| Formula | Space group | System | lab value | Theory | Remark | Result |
|---|---|---|---|---|---|---|
| intermetallic NiCu₂ | Fm3̄m, No. 225 | Pt substituting for Ni, 1 of 8 replaced | - | LDA | - | unit-cell edge length a 5.362 angstrom; average distance from the dopant site to its 8 nearest neighbors 2.434 angstrom; relative change in volume per atom 2.494 % |
| Ge1 Si1 W1 | I4mm, No. 107 | Bi substituting for Ge, 1 of 9 replaced | - | PBEsol | - | unit-cell edge length a 3.280 angstrom; c lattice constant 8.132 angstrom; average distance from the dopant site to its 10 nearest neighbors 2.772 angstrom; relative change in volume per atom 3.109 % |
| niobium nickel silicide NbNiSi | F4̄3m, No. 216 | Fe substituting for Nb, 1 of 8 replaced | - | PBEsol | - | unit-cell edge length a 5.591 angstrom; average distance from the dopant site to its 4 nearest neighbors 2.449 angstrom; relative change in volume per atom -1.256 % |
| indium aluminum arsenide In₂AlAs₃ | I4̄m2, No. 119 | - | - | PBE | - | unit-cell edge length a 4.258 angstrom; c lattice constant 18.06 angstrom; ρ 4.884 g cm⁻³; average distance from each atom to its closest neighbor 2.583 angstrom; minimum nearest-neighbour distance 2.516 angstrom |
| Ag3NbSe4 | P-43m | Sb substituting for Se, 1 in 16 | - | r2SCAN | - | unit-cell edge length a 6.203 angstrom; average distance from the dopant site to its 4 nearest neighbors 2.717 angstrom; relative change in volume per atom 0.290 % |
| S2 Se1 Te1 Zn4 | Pmm2, No. 25 | subjected to -3% equibiaxial strain parallel to (010), a {100} plane of the underlying tetragonal lattice | - | PBEsol | - | unit-cell edge length a 3.861 angstrom; lattice constant b 4.079 angstrom; c lattice constant 10.79 angstrom |
| Ga6N5P | Cm | Se substituting for N (site 3 of 5), 1 in 10 | - | r2SCAN | - | unit-cell edge length a 17.77 angstrom; lattice constant b 3.348 angstrom; c lattice constant 5.444 angstrom; average distance from the dopant site to its 4 nearest neighbors 2.406 angstrom; relative change in volume per atom 6.731 % |
| intermetallic Au₃Ag₃Sn₂ | P6̄m2, No. 187 | - | - | PBEsol | - | unit-cell edge length a 5.968 angstrom; c lattice constant 4.773 angstrom |
| hafnium titanate (HfTiO₄) | C2/m, No. 12 | Zr substituting for Hf, 1 of 6 replaced | - | PBEsol | - | unit-cell edge length a 10.80 angstrom; lattice constant b 3.910 angstrom; c lattice constant 7.690 angstrom; average distance from the dopant site to its 6 nearest neighbors 2.066 angstrom; relative change in volume per atom 0.322 % |
| indium gallium aluminum arsenide InGa₂AlAs₄ | R3m, No. 160 | N substituting for As (next to 4 Ga), 1 of 16 replaced | - | PBE | - | unit-cell edge length a 4.089 angstrom; c lattice constant 40.15 angstrom; average distance from the dopant site to its 4 nearest neighbors 2.138 angstrom; relative change in volume per atom -3.584 % |
| molybdenum vanadium sulfide Mo₃VS₈ | Pmm2, No. 25 | Re substituting for Mo (site 1 of 3), 1 of 6 replaced | - | PBE+D3(BJ) | - | unit-cell edge length a 3.136 angstrom; lattice constant b 11.71 angstrom; c lattice constant 5.438 angstrom; average distance from the dopant site to its 6 nearest neighbors 2.388 angstrom; relative change in volume per atom -1.931 % |
| intermetallic Ni₃Fe | I4/mmm, No. 139 | - | - | PBE | - | unit-cell edge length a 3.540 angstrom; c lattice constant 7.083 angstrom |
| B1 calcium selenide | - | Cu substituting for Ca, 1 of 16 replaced | - | r2SCAN | - | unit-cell edge length a 5.938 angstrom; average distance from the dopant site to its 6 nearest neighbors 2.844 angstrom; relative change in volume per atom -0.285 % |
| R8 silicon | R3̄, No. 148 | substitutional C dopant (site 2 of 2), biaxial ε∥ = -1% on (0001), 6.25% C | - | PBEsol | - | unit-cell edge length a 9.275 angstrom; c lattice constant 5.459 angstrom; average distance from the dopant site to its 4 nearest neighbors 2.001 angstrom; relative change in volume per atom -3.235 % |
| cesium potassium bromide CsKBr₂ | R3̄m, No. 166 | - | - | PBE | - | unit-cell edge length a 4.971 angstrom; c lattice constant 24.57 angstrom |
| bismuth niobate (BiNbO₄) | P2/c, No. 13 | Ta substituting for Nb, 1 of 4 replaced | - | PBE | - | unit-cell edge length a 5.293 angstrom; lattice constant b 5.746 angstrom; c lattice constant 5.413 angstrom; average distance from the dopant site to its 6 nearest neighbors 2.024 angstrom; relative change in volume per atom 0.375 % |
| tantalum iron antimonide TaFeSb | I4̄m2, No. 119 | at a (001) biaxial strain of -0.5%, indices referred to the ordered structure's axes | - | PBEsol | - | unit-cell edge length a 4.142 angstrom; c lattice constant 5.907 angstrom |
| lithium calcium nitride LiCaN | Pnma, No. 62 | - | a = 8.471, b = 3.676, c = 5.537 Å (single crystal, single-crystal diffraction, on the paper's own axes) | r2SCAN | - | unit-cell edge length a 8.478 angstrom; lattice constant b 3.647 angstrom; c lattice constant 5.522 angstrom; ρ 2.374 g cm⁻³; average distance from each atom to its closest neighbor 2.191 angstrom; minimum nearest-neighbour distance 2.070 angstrom |
| tungsten molybdenum nitride WMo₃N₄ | P3m1, No. 156 | O substituting for N (site 8 of 8), dopant: O, 4.17% | - | LDA | - | unit-cell edge length a 2.819 angstrom; c lattice constant 22.59 angstrom; average distance from the dopant site to its 6 nearest neighbors 2.216 angstrom; relative change in volume per atom 0.208 % |
| lanthanum copper silicide LaCuSi | P6₃/mmc, No. 194 | - | a = 4.265, c = 8.154 Å (diffraction) | PBEsol | - | unit-cell edge length a 4.194 angstrom; c lattice constant 8.163 angstrom |
| Zr2S3Se | P3m1 | As substituting for S (site 1 of 3), 16.7% As | - | PBE+D3(BJ) | - | unit-cell edge length a 3.636 angstrom; c lattice constant 11.90 angstrom; average distance from the dopant site to its 3 nearest neighbors 2.750 angstrom; relative change in volume per atom -0.352 % |
| tantalum tungsten silicide TaW₃Si₈ | Cmmm, No. 65 | - | - | PBEsol | - | unit-cell edge length a 4.557 angstrom; lattice constant b 7.903 angstrom; c lattice constant 9.099 angstrom; ρ 9.700 g cm⁻³; average distance from each atom to its closest neighbor 2.618 angstrom; minimum nearest-neighbour distance 2.607 angstrom |
| Ge7 Si3 | Cm, No. 8 | - | - | PBEsol | - | unit-cell edge length a 6.865 angstrom; lattice constant b 3.964 angstrom; c lattice constant 16.35 angstrom |
| intermetallic ZrNiAl | P6̄2m, No. 189 | Ga substituting for Al, dopant: Ga, 16.7% | - | PBE | - | unit-cell edge length a 6.893 angstrom; c lattice constant 3.511 angstrom; average distance from the dopant site to its 12 nearest neighbors 2.847 angstrom; relative change in volume per atom -0.272 % |
| intermetallic VCoAg | Imm2, No. 44 | - | - | PBE | doubtful | unit-cell edge length a 2.966 angstrom; lattice constant b 3.117 angstrom; c lattice constant 9.050 angstrom; ρ 8.641 g cm⁻³; average distance from each atom to its closest neighbor 2.504 angstrom; minimum nearest-neighbour distance 2.381 angstrom |
| indium gallium antimonide In₂GaSb₃ | P3m1, No. 156 | Sn substituting for In (site 1 of 2), 1 of 8 replaced | - | PBEsol | - | unit-cell edge length a 4.530 angstrom; c lattice constant 11.15 angstrom; average distance from the dopant site to its 4 nearest neighbors 2.850 angstrom; relative change in volume per atom 1.169 % |
| titanium gallium aluminum carbide Ti₄GaAlC₂ | P6̄m2, No. 187 | Si substituting for C, 1 of 8 replaced | - | PBEsol | - | unit-cell edge length a 3.089 angstrom; c lattice constant 13.50 angstrom; average distance from the dopant site to its 6 nearest neighbors 2.304 angstrom; relative change in volume per atom 3.363 % |
| rhombohedral aluminum trifluoride | - | - | a = 4.93 Å, density 3.18 g/cm³ | PBEsol | - | unit-cell edge length a 4.941 angstrom; c lattice constant 12.58 angstrom; ρ 3.147 g cm⁻³; average distance from each atom to its closest neighbor 1.818 angstrom; minimum nearest-neighbour distance 1.818 angstrom |
| Bi2 Sb2 Se1 Te5 | Cm, No. 8 | - | - | PBE+D3(BJ) | - | unit-cell edge length a 20.07 angstrom; lattice constant b 4.286 angstrom; c lattice constant 7.417 angstrom; ρ 7.229 g cm⁻³; average distance from each atom to its closest neighbor 3.036 angstrom; lattice parameter β (conventional cell) 97.07 degrees |
| lithium tantalum niobium oxide Li₂TaNbO₆ | R3, No. 146 | Mo substituting for Nb, 1 of 4 replaced | - | PBEsol | - | unit-cell edge length a 5.133 angstrom; c lattice constant 13.77 angstrom; average distance from the dopant site to its 6 nearest neighbors 1.957 angstrom; relative change in volume per atom -0.385 % |
| copper indium gallium selenide Cu₂InGaSe₄ | I4̄, No. 82 | Cd substituting for Ga, 1 of 4 replaced | - | PBEsol | - | unit-cell edge length a 5.660 angstrom; c lattice constant 11.46 angstrom; average distance from the dopant site to its 4 nearest neighbors 2.603 angstrom; relative change in volume per atom 1.103 % |
| NiAl | R-3m | - | - | PBEsol | - | unit-cell edge length a 2.701 angstrom; c lattice constant 11.58 angstrom |